DFT results

Crystal; Symmetry; System; lab value; Theory; Remark; Result
Al8Cd2NiPt; P2/m; -; -; DFT (PBEsol); -; "unit-cell edge length a 7.307 Å; cell length b 4.180 Å; unit-cell edge length c 7.511 Å"
CCsPTi2; P4mm; -; -; DFT (PBEsol); -; "unit-cell edge length a 4.044 Å; unit-cell edge length c 7.267 Å; mass per unit volume 3.795 g/cm3; average distance from each atom to its closest neighbor 2.372 Å; mean nearest-neighbour distance of Cs 3.161 Å"
InS (indium monosulfide); -; 2D sheet; -; DFT (PBE); -; "unit-cell edge length a 3.908 Å; separation of the outermost nuclei along the surface normal 5.180 Å"
W2GeSi3; Fdd2; Ga substituting for Si (next to 3 Ge, 2 Si and 5 W), 1 in 12; -; DFT (LDA); -; "unit-cell edge length a 6.441 Å; cell length b 6.436 Å; unit-cell edge length c 15.84 Å; average distance from the dopant site to its 10 nearest neighbors 2.650 Å; per-atom volume change ΔV/V_0 0.593 %"
AsGa3In2N4; P1; -; -; DFT (PBEsol); -; "unit-cell edge length a 4.966 Å; cell length b 5.933 Å; unit-cell edge length c 5.981 Å"
AlO4ScZn; R3m; Hg-on-Al substitution, 1/4 substitution; -; DFT (PBEsol); -; "unit-cell edge length a 3.285 Å; average distance from the dopant site to its 5 nearest neighbors 2.146 Å; per-atom volume change ΔV/V_0 4.496 %"
NNbTa; P3m1; -; -; DFT (PBEsol); -; "unit-cell edge length a 3.097 Å; unit-cell edge length c 4.810 Å; mass per unit volume 11.96 g/cm3; average distance from each atom to its closest neighbor 2.153 Å; minimum nearest-neighbour distance 2.149 Å"
1T-tin diselenide; -; -; a = 3.83 Å (CdI2-type layered, single crystal, HRTEM), density 6.01 g/cm³ (trigonal); PBE+D3(BJ); -; "unit-cell edge length a 3.840 Å; unit-cell edge length c 5.988 Å; mass per unit volume 6.008 g/cm3; average distance from each atom to its closest neighbor 2.730 Å; avg. interlayer spacing 5.988 Å"
α-lithium aluminum oxide; -; Cd-on-Al substitution, 7.69% cadmium-substituted, +1% equibiaxial strain in (0001) ∥ cubic {111}; -; DFT (PBEsol); -; "unit-cell edge length a 2.831 Å; unit-cell edge length c 14.29 Å; average distance from the dopant site to its 6 nearest neighbors 2.147 Å; per-atom volume change ΔV/V_0 0.952 %"
moissanite-6H (silicon carbide); -; -; a = 3.081, c = 15.1 Å (hexagonal, long-period hexagonal polytype, not 2H wurtzite); DFT (PBE); -; "unit-cell edge length a 3.094 Å; unit-cell edge length c 15.18 Å"
MoS4Ti; P-6m2; -; -; PBE+D3(BJ); -; "unit-cell edge length a 3.219 Å; unit-cell edge length c 11.85 Å"
Al3Ga2P5; Cm; Zn-on-Al substitution (site 1 of 3), dopant: Zn, 16.7%; -; DFT (r2SCAN); doubtful: the k-mesh, or the interpolation on it, may be too coarse; "unit-cell edge length a 12.79 Å; cell length b 3.847 Å; unit-cell edge length c 9.463 Å"
NaHS (sodium hydrogen sulfide); -; film with its surfaces parallel to the (100) planes, thickness ≈ 11 Å, indices referred to the ordered cell; -; DFT (PBEsol); -; "unit-cell edge length a 4.492 Å; cell length b 5.857 Å; separation of the outermost nuclei along the surface normal 9.391 Å"
GaMnPt; P63/mmc; -; a = 4.331, c = 5.574 Å (300 K, neutron powder diffraction); DFT (LDA); -; "unit-cell edge length a 4.257 Å; unit-cell edge length c 5.247 Å"
MgO3Zn2; Pmm2; -; -; DFT (PBE); -; "unit-cell edge length a 3.275 Å; cell length b 9.809 Å; unit-cell edge length c 4.582 Å"
BaTiO3; Pmm2; N substituting for O (site 2 of 3), under +0.8% of biaxial strain in the (100) plane, 1 in 24; -; DFT (PBEsol); -; "unit-cell edge length a 3.949 Å; cell length b 3.987 Å; unit-cell edge length c 4.077 Å; average distance from the dopant site to its 2 nearest neighbors 1.993 Å; per-atom volume change ΔV/V_0 0.383 %"
SiAl7; P4/mmm; Cd substituting for Si, 1 in 8; -; DFT (PBEsol); -; "unit-cell edge length a 5.670 Å; unit-cell edge length c 3.985 Å; average distance from the dopant site to its 12 nearest neighbors 2.880 Å; per-atom volume change ΔV/V_0 0.841 %"
SSeSn2Te2; P3m1; Cl-on-Te substitution (site 1 of 2), 1/8 substitution; -; PBE+D3(BJ); -; "unit-cell edge length a 3.922 Å; unit-cell edge length c 12.25 Å; average distance from the dopant site to its 3 nearest neighbors 2.839 Å; per-atom volume change ΔV/V_0 -0.420 %"
Ge3N8Si3; Pm; Ga-on-Ge substitution (site 3 of 3), 1/6 substitution; -; DFT (PBEsol); -; "unit-cell edge length a 7.838 Å; cell length b 2.994 Å; unit-cell edge length c 7.871 Å; average distance from the dopant site to its 4 nearest neighbors 1.876 Å; per-atom volume change ΔV/V_0 0.838 %"
CoNi2Si6; P-3m1; -; -; DFT (PBE); -; "unit-cell edge length a 3.803 Å; unit-cell edge length c 9.413 Å; mass per unit volume 4.857 g/cm3; average distance from each atom to its closest neighbor 2.314 Å; minimum nearest-neighbour distance 2.289 Å"
Li6VBr8; I4/mmm; -; -; DFT (LDA); -; "unit-cell edge length a 7.511 Å; unit-cell edge length c 10.62 Å"
Cu2In2S3Se; C2; Hg-on-In substitution, dopant: Hg, 25%; -; DFT (PBEsol); -; "unit-cell edge length a 12.43 Å; cell length b 5.555 Å; unit-cell edge length c 5.550 Å; average distance from the dopant site to its 4 nearest neighbors 2.555 Å; per-atom volume change ΔV/V_0 -0.242 %"
ZrTiSi2; Pmn21; -; -; DFT (PBE); -; "unit-cell edge length a 3.727 Å; cell length b 6.772 Å; unit-cell edge length c 5.183 Å; mass per unit volume 4.957 g/cm3; average distance from each atom to its closest neighbor 2.545 Å; minimum nearest-neighbour distance 2.442 Å"
Hf4Co7Ge6; Im-3m; Zr substituting for Hf, 25% Zr; -; DFT (PBE); -; "unit-cell edge length a 7.850 Å; average distance from the dopant site to its 12 nearest neighbors 2.806 Å; per-atom volume change ΔV/V_0 0.409 %"